First-principles data

Al4CaS7 (space group Pmn21)
functional: DFT-r2SCAN
atomic volume: 23.9 Å3/atom

IrBi24Te23Se24 (space group Cm)
functional: r²SCAN+rVV10
atomic volume: 31.8 Å3/atom

epsilon-Fe, spin-paired calculation
functional: DFT-r2SCAN
atomic volume: 9.9 Å3/atom
experimental value: Fe (Im-3m): volume = 11.73 Å³/atom (diffraction)

In2SrP2 (space group P63/mmc)
functional: DFT-r2SCAN
atomic volume: 26.4 Å3/atom
experimental value: volume = 25.86 Å³/atom (90 K, diffraction)

Zn2PdMg (space group I4/mmm)
functional: DFT-r2SCAN
atomic volume: 14.8 Å3/atom

Sc6Sb5Se (space group C2/m)
functional: r²SCAN+rVV10
atomic volume: 24.3 Å3/atom

WSc6O12 (space group R-3)
functional: DFT-HSE06
atomic volume: 11.3 Å3/atom
experimental value: volume = 11.66 Å³/atom (diffraction)

Ba3(BO3)2 (space group R-3c)
functional: DFT-r2SCAN
atomic volume: 16.1 Å3/atom

Zr3Ca2O8 (space group C2/m)
functional: DFT-r2SCAN
atomic volume: 14.3 Å3/atom

Mn4ZnS8 (space group R-3m)
functional: DFT-r2SCAN
atomic volume: 18.7 Å3/atom

Nd5SiTe5 (space group C2/m)
functional: DFT-r2SCAN
atomic volume: 34.2 Å3/atom

Zn9Rh2Pr (space group I41/amd)
functional: r²SCAN+rVV10
atomic volume: 15.4 Å3/atom

pyrite-type CdS2
functional: r²SCAN+rVV10
atomic volume: 21.0 Å3/atom

Y2Ce2O7 (space group Fd-3m)
functional: DFT-r2SCAN
atomic volume: 14.5 Å3/atom

rock-salt TaC (space group Fm-3m)
functional: DFT-PBEsol
atomic volume: 10.9 Å3/atom
experimental value: volume = 11.04 Å³/atom (diffraction)

AlFe14V (space group Cmmm)
functional: DFT-r2SCAN
atomic volume: 11.9 Å3/atom